Computed values

compound & space group & system & experimental value & functional & remark & computed bandgap energy [eV] \\
\hline
orthorhombic SrPtH₄ (strontium platinum hydride) & Immm & in the CaPtH₄ lattice & - & MS2 & - & 1.67 \\
Ba6ZrSe2S6 & Fm-3m & - & - & r²SCAN & - & 2.57 \\
tetragonal ScTiCuGa intermetallic & P4mm & - & - & LAK & - & 0.00 \\
Al4BNP4 & R3m & - & - & HISS & - & 1.61 \\
rhombohedral Ti₂IrN (titanium iridium nitride) & R3̄m & - & - & HSE06 & - & 0.00 \\
hexagonal HfTe₂ (hafnium ditelluride) & P6₃mc & under 4.5 GPa & - & LDA+SOC & - & 0.00 \\
monoclinic Li₂Zn₂AsP & Cm & - & - & EV93 & - & 1.32 \\
tetragonal MgAu₂Al intermetallic & P4/mmm & - & - & rMS-RPBEl & - & 0.00 \\
Cs2Be2Br5Cl & Cm & - & - & DD-RSH-CAM & - & 7.70 \\
hcp indium & P6₃/mmc & - & In (phase not stated): band gap 0 eV (a metal, no gap) & vdW-DF-C09 & - & 0.00 \\
Hf3PtS3Se5 & P3m1 & - & - & r2SCAN+rVV10 & - & 0.40 \\
hexagonal PtSn & - & (0001) biaxial strain, ε = +1.5% & unstrained PtSn (B8_1, P63/mmc): band gap 0 eV (a metal, no gap) & SG4 & - & 0.00 \\
Ba5In & P4/mmm & - & - & TASK & - & 0.00 \\
rhombohedral Ga₃NO₃ & R3̄m & - & - & EV93 & - & 2.27 \\
rhombohedral ordered Sn₀.₂Ge₀.₄Si₀.₄ & R3m & - & - & optB86b-vdW & - & 0.00 \\
monoclinic Ag₂BiAsO₆ & C2 & - & - & SCAN & - & 0.00 \\
monoclinic Ca₂AgAuO₄ (calcium silver gold oxide) & C2/m & - & - & CAM-B3LYP & - & 5.20 \\
orthorhombic RbKScF₅ (rubidium potassium scandium fluoride) & Pmmm & - & - & AM05 & - & 6.56 \\
trigonal Mg₂SeCl₂ & P3̄m1 & - & - & HSE06+D3(BJ) & - & 4.00 \\
orthorhombic ordered Cd₀.₂₅Zn₀.₇₅Se & Amm2 & - & Cd0.25Zn0.75Se (alloy, F-43m): band gap 2.46 eV (film, 15 K, photoluminescence) & HSE06 & - & 2.14 \\
triclinic Nb₂Au intermetallic & P1̄ & - & - & PBEsol & - & 0.00 \\
trigonal GaAl₃AsSb₃ & P3m1 & - & - & PBEsol & - & 0.00 \\
monoclinic PbSH₂ & Cm & - & - & r2SCAN+rVV10 & doubtful: it relaxed to a cell whose proportions differ from the given one's by over 8% & 2.15 \\
monoclinic SbScSe₂Te & Cm & - & - & rVV10 & - & 0.57 \\
rhombohedral HgGeCl₆ & R3̄ & - & - & HSE06 & - & 2.21 \\
monoclinic Ti₂ZnCl₄ (titanium zinc chloride) & C2/m & under 2 GPa & - & rVV10 & - & 0.00 \\
tetragonal Cd₂PtAg intermetallic & P4/mmm & - & - & SCAN+rVV10 & - & 0.00 \\
tetragonal MgFePt₂ intermetallic & P4/mmm & (001) biaxial strain, ε = +0.5% & - & LDA & - & 0.00 \\
trigonal Al₂In₃Ga₃N₈ (aluminum indium gallium nitride) & P3m1 & - & - & Hartree-Fock & - & 8.49 \\
rhombohedral CdTlAs₃O₆ & R3 & - & - & HSE06 & - & 3.57 \\
monoclinic Cd₆Te₅Se & Cm & - & - & HISS & - & 1.70 \\
rhombohedral Ba₃Sb₂O₈ & R3̄m & - & - & LDA & - & 2.77 \\